Compound	Symmetry	experimental value	Method	Result
monoclinic FeHO4P	P2_1	-	r2SCAN+U	calculated band-gap energy 3.5 eV
monoclinic Li3O4Ta	P2/c	Li3O4Ta (alloy, Fm-3m): smallest direct gap = 4.95 eV (diffuse reflectance)	hybrid DFT (HSE06)	calculated E_g (direct) 6.18 eV
MnFeGaO4	Cm	-	r2SCAN+U	calculated band-gap energy 0.0 eV
TiCCl5F3	P-1	-	r2SCAN+rVV10	volume 21 Å3/atom
hexagonal Cs3I9Zr2	P6_3/mmc	-	r2SCAN+rVV10	density 4.81 g cm⁻³; energy relative to the most stable decomposition products -5 meV atom⁻¹; cohesive energy per atom 3.36 eV per atom
triclinic Cs3F4O5V2	P1	-	DFT (r2SCAN)	energy relative to the most stable decomposition products 49 meV atom⁻¹
Rb2BaC4	P-3m1	-	hybrid DFT (HSE06)	calculated E_g (direct) 4.49 eV
hexagonal CdF6Pb2	P-62m	-	optB86b-vdW	formation energy -2.4 eV per atom